Calculated properties

With PET-OMat-S (machine-learned potential), we obtain for Ba2PbAs2 (Cmc21) an average volume per atom of 35.2 Å3/atom.

Calculations on MgZnSSe (R3m) with PET-MAD-S 1.6 (machine-learned potential) yield an average volume per atom of 22.8 Å3/atom.

With PET-OMat-S (machine-learned potential), we obtain for Al6 Nb1 Ta1 (C2/m) (biaxially strained by -1% in the (001) plane) an average volume per atom of 15.8 Å3/atom.

Calculations on Na2FeO3 (Cmc21) (+0.5% biaxial strain in the (001) plane) with LDA+U yield an average volume per atom of 13.4 Å3/atom.

With PBEsol, we obtain for Pb1 Se1 Sn1 Te1 (R3m) (1 GPa) an average volume per atom of 29.1 Å3/atom.

Calculations on Ge3 N8 Si3 (Imm2) (biaxially strained by +3% in the (001) plane) with PBEsol yield an average volume per atom of 9.4 Å3/atom.

Calculations on PdNiGeSi (Pmn21) (-0.8% biaxial strain in the (001) plane) with PBEsol yield an average volume per atom of 13.8 Å3/atom.

With GFN1-xTB (tight binding), we obtain for ZB indium phosphide (biaxially strained by +0.5% in the (001) plane) an average volume per atom of 26.8 Å3/atom. When unstrained InP (F-43m) is measured, the volume is 25.41 Å³/atom (diffraction).

Calculations on Cl2 Nb1 S2 (C2/m) (uniaxial strain ∥ [001]: -2.4%) with MACE-MPA-0+D3(BJ) (machine-learned potential) yield an average volume per atom of 21.4 Å3/atom. When unstrained Cl2 Nb1 S2 (C2/m) is measured, the volume is 21.90 Å³/atom (diffraction).

With PBE, we obtain for Ni3 Pt1 Si4 (Pmc2₁) (biaxially strained by -3% in the (001) plane) an average volume per atom of 12.6 Å3/atom.

With MACE-MPA-0+D3(BJ) (machine-learned potential), we obtain for Ge4 In2 O11 (P1̄) an average volume per atom of 16.5 Å3/atom.

With MACE-MPA-0 (machine-learned potential), we obtain for gadolinium scandate (P3m1) an average volume per atom of 13.0 Å3/atom. As measured, GdScO3 (Pnma) has a volume of 12.47 Å³/atom (diffraction).

With PET-MAD-S 1.6 (machine-learned potential), we obtain for Nb5 Ru7 Ta1 Ti1 (Amm2) (uniaxial strain ∥ [100]: -1%) an average volume per atom of 15.7 Å3/atom.

Calculations on Br6 Rh1 Ru1 (P3̄1m) with PBE+D3(BJ) yield an average volume per atom of 26.7 Å3/atom.

With PET-OMat-S (machine-learned potential), we obtain for karrooite (magnesium dititanate) (9 GPa) an average volume per atom of 11.1 Å3/atom. As measured, MgTi2O5 (Cmcm) at ambient pressure has a volume of 11.37 Å³/atom (diffraction).

With PET-OMAD-S (machine-learned potential), we obtain for Cd3ZnSe4 (Pm) (+1.6% uniaxial strain along [100]) an average volume per atom of 26.8 Å3/atom.